{"formula": "VTaTi2Si4", "sg": "Pmmm", "xc": "GGA-PBEsol", "mean density of states in a window of roughly ±0.2 eV centred on EF [states/eV per atom]": 0.540}
{"formula": "GeBi3SbTe7", "sg": "P3m1", "case": "at 4 GPa", "xc": "LDA", "calculated minimum direct band gap [eV]": 0.219}
{"formula": "Ni4PdFe3Mn2", "sg": "P4mm", "xc": "LDA", "magnetic moment [μB per atom]": 1.8}
{"formula": "CuPt-ordered In2PAs", "xc": "LDA", "remark": "without LO-TO splitting", "maximum zone-center phonon frequency (no LO-TO splitting) [cm^-1]": 311}
{"formula": "Ni6MgAlC2", "sg": "P4/mmm", "xc": "MACE-MPA-0 (machine-learned potential)", "modulus of rigidity (Hill average) [GPa]": 58.85, "modulus of elasticity (Hill average) [GPa]": 158.9, "elastic tensor component C11 [GPa]": 315.4, "elastic tensor component C12 [GPa]": 101.7, "elastic tensor component C13 [GPa]": 114.2, "elastic tensor component C33 [GPa]": 294.4}
{"formula": "SnSi5Ge6", "sg": "C2", "case": "-2% biaxial strain in the (010) plane", "xc": "PET-MAD-S 1.6 (machine-learned potential)", "remark": "without LO-TO splitting", "maximum zone-center phonon frequency (no LO-TO splitting) [cm^-1]": 413}
{"formula": "FeSe", "sg": "P63/mmc", "case": "spins alternating (0001) planes", "xc": "GGA-PBEsol", "remark": "doubtful", "maximum atom-resolved spin moment [μB]": 0.000}
{"formula": "AgLaSb2", "sg": "P4/nmm", "xc": "GGA-PBEsol", "remark": "doubtful", "mean density of states in a window of roughly ±0.2 eV centred on EF [states/eV per atom]": 0.264}
{"formula": "TaNbN", "sg": "P3m1", "case": "+1% uniaxial strain along [0001]", "xc": "GGA-PBEsol", "average strain perpendicular to the loading direction [%]": -0.331}
{"formula": "Na2H2OTe", "sg": "Pm", "case": "-2% uniaxial strain along [010]", "xc": "GGA-PBEsol", "longest Na bond length in the first coordination shell [Å]": 2.633, "average strain perpendicular to the loading direction [%]": 0.444}
{"formula": "W3GeSi5", "sg": "Imm2", "case": "+1.6% biaxial strain in the (001) plane, other dimensions held", "xc": "WC", "remark": "doubtful", "mean density of states in a window of roughly ±0.2 eV centred on EF [states/eV per atom]": 0.107}
{"formula": "Cd2NiH4", "sg": "Cmmm", "xc": "GGA-PBEsol", "ρ_calc [g/cm3]": 6.903, "average nearest-neighbor distance ⟨dNN⟩ [Å]": 1.737, "a-axis lattice constant [Å]": 5.899, "cell parameter along the b axis [Å]": 6.872, "lattice parameter c [Å]": 6.826, "average Cd-site bond length (8 nearest neighbors) [Å]": 2.365}
{"formula": "TiSiC2", "sg": "P63mc", "case": "on the lattice of ZrSiC2", "xc": "GGA-PBEsol", "average nearest-neighbor distance ⟨dNN⟩ [Å]": 2.012, "average Ti-site bond length (4 nearest neighbors) [Å]": 2.093}
{"formula": "ZnSnO3", "sg": "R32", "xc": "r²SCAN", "electron effective mass m* [m_0]": 0.22}
{"formula": "BiLaBaI8", "sg": "C2", "xc": "LDA", "remark": "doubtful: it includes the strain energy of another functional's geometry", "heat of formation [eV/atom]": -1.5}
{"formula": "Nb3Zr2C2N3", "sg": "I4mm", "xc": "r²SCAN", "mean density of states in a window of roughly ±0.2 eV centred on EF [states/eV per atom]": 0.348}
{"formula": "LuCaNa3Se4", "sg": "P-43m", "xc": "GGA-PBE", "electron effective mass m* [m_0]": 0.32}
{"formula": "wurtzite CdTe", "sg": "P63mc", "case": "at 1 GPa", "xc": "PET-OMat-S+D3(BJ) (machine-learned potential)", "remark": "without LO-TO splitting", "maximum zone-center phonon frequency (no LO-TO splitting) [cm^-1]": 154, "measured": "CdTe (F-43m) at ambient pressure: highest zone-centre phonon 141 cm⁻¹ (Raman scattering)"}
{"formula": "Ti3HfSi2Ge2", "sg": "Pm", "case": "-2.25% biaxial strain in the (001) plane", "xc": "PET-OMAD-S (machine-learned potential)", "E(ε) − E(0) [meV atom⁻¹]": 11.88, "average in-plane stress (σxx + σyy)/2 (tensile > 0) [GPa]": -5.483}
{"formula": "ScB3N4", "sg": "Imm2", "case": "at 3 GPa", "xc": "LDA", "mean density of states in a window of roughly ±0.2 eV centred on EF [states/eV per atom]": 0.206}
{"formula": "TiTaS2Se2", "sg": "C2/m", "case": "+1.5% biaxial strain in the (100) plane, other dimensions held", "xc": "LDA", "mean density of states in a window of roughly ±0.2 eV centred on EF [states/eV per atom]": 0.448}
{"formula": "Pb3SnTe4", "sg": "Pm-3m", "xc": "LDA", "bulk modulus [GPa]": 49}
{"formula": "zinc-blende GaAs", "sg": "F-43m", "case": "-3% uniaxial strain along [111]", "xc": "PBE+D3(BJ)", "E(ε) − E(0) [meV atom⁻¹]": 8.272, "longitudinal stress in uniaxial tension (+) or compression (−) [GPa]": -3.803}
{"formula": "BiIn2Ag2", "sg": "Cm", "xc": "GGA-PBEsol", "heat of formation [eV/atom]": 0.1}
{"formula": "ZnSn2SeTe2", "sg": "P3m1", "xc": "GGA-PBE", "remark": "without LO-TO splitting", "maximum zone-center phonon frequency (no LO-TO splitting) [cm^-1]": 173}
{"formula": "Ti7HfN8", "sg": "P2/m", "case": "-0.5% biaxial strain in the (100) plane", "xc": "r²SCAN", "calculated Eg [eV]": 0.0}
{"formula": "ZrTiO4", "sg": "R-3m", "case": "at 20 GPa", "xc": "LDA", "orientationally averaged effective hole mass (harmonic average) [m_0]": 0.738}
{"formula": "TaN", "sg": "P63/mmc", "xc": "optB88-vdW", "bulk modulus [GPa]": 329, "measured": "TaN (P-6m2): bulk modulus 369 GPa (powder, synchrotron XRD in a diamond anvil cell to 41 GPa)"}
{"formula": "SnGaScMgN4", "sg": "Pm", "case": "+1.2% biaxial strain in the (100) plane", "xc": "PW91", "atomic volume [A^3/atom]": 14}
{"formula": "ScGe2SbSe5", "sg": "P3m1", "xc": "rev-vdW-DF2", "remark": "doubtful", "electron effective mass m* [m_0]": 0.60}
{"formula": "Al2RuNb", "sg": "I-4m2", "xc": "PET-OMat-S (machine-learned potential)", "atomic volume [A^3/atom]": 15}
{"formula": "DyCoSi", "sg": "Pnma", "xc": "GGA-PBE", "atomic volume [A^3/atom]": 16, "measured": "volume 16.86 Å³/atom (diffraction)"}